Simulation summary

Compound & Space group & Case & Functional & Remark & Result & expt. \\
\hline
beta-AgAlO$_2$ & - & -1.2% biaxial strain parallel to (001) & r²SCAN & - & lattice parameter along the a axis 5.329 angstrom; unit cell dimension b 6.886 angstrom; lattice parameter c 5.483 angstrom; mass per unit volume 5.508 g cm⁻³; mean nearest-neighbour (NN) spacing 1.899 angstrom; distance from oxygen to the closest atom in its first coordination shell 1.753 angstrom & AgAlO2 (Pna21): a = 5.431, b = 6.98, c = 5.375 Å (diffraction, on the paper's own axes) \\
VO & P4/nmm & - & GGA-PBEsol & - & lattice parameter along the a axis 2.797 angstrom; lattice parameter c 4.436 angstrom; mass per unit volume 6.405 g cm⁻³; mean nearest-neighbour (NN) spacing 2.037 angstrom; distance from oxygen to the closest atom in its first coordination shell 2.037 angstrom; maximum first-shell bond length around oxygen 2.118 angstrom & VO (Fm-3m): density = 5.5 g/cm³ \\
VMnIrNi & Pmmm & +2% uniaxial strain along [100] & r²SCAN & doubtful & lattice parameter along the a axis 3.626 angstrom; unit cell dimension b 3.746 angstrom; lattice parameter c 3.785 angstrom; mass per unit volume 11.53 g cm⁻³; mean nearest-neighbour (NN) spacing 2.606 angstrom; distance from iridium to the closest atom in its first coordination shell 2.606 angstrom & - \\
rutile GeO$_2$ & - & uniaxial strain ε = +1.6% along [001] & r²SCAN & - & lattice parameter along the a axis 4.391 angstrom; lattice parameter c 2.924 angstrom; mass per unit volume 6.163 g cm⁻³; mean nearest-neighbour (NN) spacing 1.896 angstrom; distance from germanium to the closest atom in its first coordination shell 1.896 angstrom; maximum first-shell bond length around germanium 1.898 angstrom & unstrained GeO2 (rutile, P42/mnm): a = 4.39, c = 2.86 Å, density = 6.277 g/cm³ \\
ordered Mg$_{0.8}$Zn$_{0.2}$O & Immm & -1% biaxial strain parallel to (010) & r²SCAN & - & lattice parameter along the a axis 2.950 angstrom; unit cell dimension b 4.241 angstrom; lattice parameter c 14.75 angstrom; mass per unit volume 4.367 g cm⁻³; mean nearest-neighbour (NN) spacing 2.079 angstrom; distance from oxygen to the closest atom in its first coordination shell 2.065 angstrom & - \\
BaMg$_2$Au$_2$ & I4/mmm & - & r²SCAN & - & lattice parameter along the a axis 4.468 angstrom; lattice parameter c 12.66 angstrom; mass per unit volume 7.619 g cm⁻³; mean nearest-neighbour (NN) spacing 2.919 angstrom & - \\
CdHfO$_3$ & R-3 & - & r²SCAN & - & lattice parameter along the a axis 5.518 angstrom; lattice parameter c 14.95 angstrom; mass per unit volume 8.567 g cm⁻³; mean nearest-neighbour (NN) spacing 2.081 angstrom & - \\
BaAgSn & Imm2 & - & r²SCAN & - & lattice parameter along the a axis 5.089 angstrom; unit cell dimension b 8.180 angstrom; lattice parameter c 8.694 angstrom; mass per unit volume 6.678 g cm⁻³; mean nearest-neighbour (NN) spacing 3.118 angstrom & - \\
ordered Ga$_{0.5}$Al$_{0.5}$N & Pmmn & -3% biaxial strain parallel to (100) & r²SCAN & - & lattice parameter along the a axis 2.958 angstrom; unit cell dimension b 4.004 angstrom; lattice parameter c 5.679 angstrom; mass per unit volume 6.157 g cm⁻³; mean nearest-neighbour (NN) spacing 2.002 angstrom; distance from nitrogen to the closest atom in its first coordination shell 2.002 angstrom & - \\
Pt & Fm-3m & +2.25% biaxial strain in the (111) plane & r²SCAN & - & lattice parameter along the a axis 3.965 angstrom; mass per unit volume 20.82 g cm⁻³; mean nearest-neighbour (NN) spacing 2.758 angstrom; distance from platinum to the closest atom in its first coordination shell 2.758 angstrom; maximum first-shell bond length around platinum 2.849 angstrom; lattice strain Δd/d$_0$ of the (111) planes -2.695 % & unstrained Pt (cubic, Fm-3m): a = 3.92 Å; unstrained Pt (fcc, Fm-3m): density = 21.4 g/cm³ (293 K) \\
YSc$_5$Al$_4$ & P4/mmm & - & r²SCAN & - & lattice parameter along the a axis 3.371 angstrom; lattice parameter c 18.63 angstrom; mass per unit volume 3.307 g cm⁻³; mean nearest-neighbour (NN) spacing 2.971 angstrom & - \\
TaP & I4$_1$md & uniaxial strain ε = -1.2% along [001] & r²SCAN & - & lattice parameter along the a axis 3.332 angstrom; lattice parameter c 11.27 angstrom; mass per unit volume 11.25 g cm⁻³; mean nearest-neighbour (NN) spacing 2.516 angstrom; distance from phosphorus to the closest atom in its first coordination shell 2.516 angstrom; maximum first-shell bond length around phosphorus 2.534 angstrom & unstrained TaP (body-centered tetragonal, I41md): a = 3.318, c = 11.347 Å; unstrained TaP (tetragonal, I41md): density = 11.15 g/cm³ \\
Sr$_2$AlO$_4$ & I4/mmm & - & r²SCAN & - & lattice parameter along the a axis 3.782 angstrom; lattice parameter c 12.54 angstrom; mass per unit volume 4.929 g cm⁻³; mean nearest-neighbour (NN) spacing 2.087 angstrom & - \\
Ta$_3$TiC$_4$ & Pmmm & - & r²SCAN & - & lattice parameter along the a axis 3.133 angstrom; unit cell dimension b 4.436 angstrom; lattice parameter c 6.265 angstrom; mass per unit volume 12.18 g cm⁻³; mean nearest-neighbour (NN) spacing 2.204 angstrom & - \\
BaAgP & P6$_3$/mmc & - & HSE06 & - & lattice parameter along the a axis 4.505 angstrom; lattice parameter c 8.921 angstrom; mass per unit volume 5.849 g cm⁻³; mean nearest-neighbour (NN) spacing 2.876 angstrom & a = 4.496 Å (X-ray diffraction) \\
LiBa$_4$CuC$_2$O$_{10}$ & I-42m & - & HSE06 & - & lattice parameter along the a axis 5.770 angstrom; lattice parameter c 15.26 angstrom; mass per unit volume 5.255 g cm⁻³; mean nearest-neighbour (NN) spacing 1.802 angstrom; distance from oxygen to the closest atom in its first coordination shell 1.277 angstrom; maximum first-shell bond length around oxygen 1.842 angstrom & - \\
Hg4Se3Te & R3m & +1.2% biaxial strain in the (11-20) plane & r²SCAN & - & lattice parameter along the a axis 4.469 angstrom; lattice parameter c 44.04 angstrom; mass per unit volume 7.724 g cm⁻³; mean nearest-neighbour (NN) spacing 2.703 angstrom; distance from tellurium to the closest atom in its first coordination shell 2.803 angstrom; maximum first-shell bond length around tellurium 2.853 angstrom & - \\
HfPbSe$_3$Te & P3m1 & +1.6% biaxial strain parallel to (0001) & r²SCAN+D3(BJ) & - & lattice parameter along the a axis 3.966 angstrom; lattice parameter c 12.56 angstrom; mass per unit volume 7.282 g cm⁻³; mean nearest-neighbour (NN) spacing 2.791 angstrom; distance from selenium to the closest atom in its first coordination shell 2.686 angstrom; maximum first-shell bond length around selenium 2.822 angstrom & - \\
ordered Sb$_2$S$_{1.5}$Se$_{0.5}$Te & R3m & - & r²SCAN+D3(BJ) & - & lattice parameter along the a axis 4.044 angstrom; lattice parameter c 57.75 angstrom; mass per unit volume 5.587 g cm⁻³; mean nearest-neighbour (NN) spacing 2.824 angstrom & - \\
MgAg2SnS4 & P-42m & -1% biaxial strain in the (001) plane & HSE06 & - & lattice parameter along the a axis 5.606 angstrom; lattice parameter c 6.085 angstrom; mass per unit volume 4.229 g cm⁻³; mean nearest-neighbour (NN) spacing 2.455 angstrom; distance from sulfur to the closest atom in its first coordination shell 2.410 angstrom; maximum first-shell bond length around sulfur 2.567 angstrom & - \\
FeSb$_2$ & I4/mcm & - & r²SCAN & - & lattice parameter along the a axis 6.646 angstrom; lattice parameter c 5.581 angstrom; mass per unit volume 8.066 g cm⁻³; mean nearest-neighbour (NN) spacing 2.842 angstrom & FeSb2 (loellingite, Pnnm): density = 8.16 g/cm³ (298 K) \\
Sc$_3$RhNi$_2$ & P4/mmm & - & r²SCAN & doubtful: the k-mesh, or the interpolation on it, may be too coarse & lattice parameter along the a axis 3.175 angstrom; lattice parameter c 9.471 angstrom & - \\
Ge$_5$Si & P3m1 & uniaxial strain ε = +1.6% along [0001] & r²SCAN & - & lattice parameter along the a axis 3.973 angstrom; lattice parameter c 9.900 angstrom; mass per unit volume 4.801 g cm⁻³; mean nearest-neighbour (NN) spacing 2.437 angstrom; distance from germanium to the closest atom in its first coordination shell 2.423 angstrom; maximum first-shell bond length around germanium 2.487 angstrom & - \\
ScSbSe & P4/nmm & - & r²SCAN & - & lattice parameter along the a axis 3.852 angstrom; lattice parameter c 9.849 angstrom; mass per unit volume 5.582 g cm⁻³; mean nearest-neighbour (NN) spacing 2.801 angstrom; distance from antimony to the closest atom in its first coordination shell 2.963 angstrom; maximum first-shell bond length around antimony 3.043 angstrom & - \\